Simulation summary

formula, symmetry, case, method, remark, result, expt.
TiCo2CuAlGa, Pmm2, Pmm2 order with 0% unlike pairs, LDA, -, mean density of states in a window of roughly ±0.4 eV centred on EF 0.590 states/eV per atom, -
YBrClI, P-1, +1% uniaxial strain along [010], HSE06+D3(BJ), -, CBM effective mass 1.09 m₀, -
Cd2SbCl, R3m, on the lattice of Cd2AsCl, r²SCAN, -, frequency of the lowest Γ-point optical mode (negative values denote imaginary frequencies) 11.37 cm-1, -
Mn5Fe2Co3, P4/mmm, -, PBEsol, -, unit cell dimension a 2.791 angstrom; c-axis length 14.00 angstrom; ρ_calc 8.574 g/cm^3; ⟨dNN⟩ 2.414 angstrom; d_min(Fe–first shell) 2.404 angstrom; largest Fe–ligand distance in the first coordination shell 2.410 angstrom, -
CuFeAg2P2O8, P-4, -, PET-OMat-S (machine-learned potential), doubtful: it relaxed to a cell whose proportions differ from the given one's by over 8%, V/N 14.3 Å³ per atom, -
Ti7W5 intermetallic, Cmmm, -, PET-OMat-S (machine-learned potential), -, ΔHf 0.01 eV/atom, -
hafnium titanium chromium nitride (Hf2Ti2Cr3N7), R3m, at 3 GPa, TM, -, mean density of states in a window of roughly ±0.4 eV centred on EF 0.279 states/eV per atom; spin polarization near the Fermi level -39.90 %; largest local magnetic moment (spin contribution) 2.223 Bohr magnetons, -
Ta2PtS4Se2, C2/m, +1.2% uniaxial strain along [010], r2SCAN+D3(BJ), -, mean density of states in a window of roughly ±0.2 eV centred on EF 0.130 states/eV per atom; E(ε) − E(0) 1.590 meV atom⁻¹; uniaxial normal stress (compression negative) 2.123 GPa, -
hafnium zirconium oxide (Hf3ZrO8), R-3m, at 15 GPa, r²SCAN, -, computed band gap 4.23 eV, -
Bi2S2Se, R3m, -, HSE06+D3(BJ), -, computed minimum direct band gap 0.894 eV; hole conductivity effective mass (directional harmonic mean) 0.270 m₀, -
rubidium titanium bromide (RbTiBr3), P63/mmc, -0.8% biaxial strain in the (11-20) plane, PBEsol, -, mean density of states in a window of roughly ±0.2 eV centred on EF 0.504 states/eV per atom; largest local magnetic moment (spin contribution) 1.029 Bohr magnetons; E(ε) − E(0) 0.557 meV atom⁻¹; avg. in-plane stress (+ = tension) -0.350 GPa, -
Zn5MgS4Se2, P3m1, at 4 GPa, HSE06, -, computed minimum direct band gap 2.942 eV; hole conductivity effective mass (directional harmonic mean) 0.452 m₀, -
HfPd9Ga2 intermetallic, P4/mmm, -, r²SCAN, -, mean density of states in a window of roughly ±0.4 eV centred on EF 0.571 states/eV per atom; isotropic shear modulus μ (Hill approximation) 58.40 GPa; Young's modulus E in the Hill approximation 158.0 GPa; second-order elastic constant C11 226.2 GPa; second-order elastic constant C12 153.8 GPa; second-order elastic constant C13 158.7 GPa, -
C4H21NO6, P21/m, at 2 GPa, rVV10, -, V/N 7.0 Å³ per atom, "C4H21NO6 (P21/m) at ambient pressure: volume 8.44 Å³/atom (190 K, diffraction)"
Ba2Au4GaGe3, P-4m2, -, MS-B86bl, -, computed band gap 0.00 eV, -
Ti2TaMoCu2 intermetallic, P4mm, -, EAM (force field), -, bulk modulus B0 125 GPa, -
C34H20F4O2, P-1, at 6 GPa, HSE06+D3(BJ), doubtful, CBM effective mass 2.18 m₀, -
Sr2OTe, P4/nmm, -, PBEsol, -, computed minimum direct band gap 1.851 eV, -
Ti3WRu3Co intermetallic, P4mm, -, LDA+SOC, -, magnetic moment per atom 0.18 μB per atom, -
InB2NAsP, Pm, -, PBEsol, -, V/N 13.7 Å³ per atom, -
GaLaOSe2, P4/nmm, -, WC, -, computed minimum direct band gap 0.949 eV, -
Ba3Mg2Cu2As4, P-3m1, on the lattice of Ba3Mg2Cu2Sb4, r²SCAN, -, second-order elastic constant C33 59.76 GPa; second-order elastic constant C44 20.56 GPa; Voigt-Reuss-Hill Poisson ratio ν_VRH 0.350, -
Ti2FeIr2PdTl2, P-4m2, -, r²SCAN, -, frequency of the lowest Γ-point optical mode (negative values denote imaginary frequencies) 71.98 cm-1, -
PbZn2Se2Te, P3m1, -, HSE06, -, computed band gap 1.02 eV, -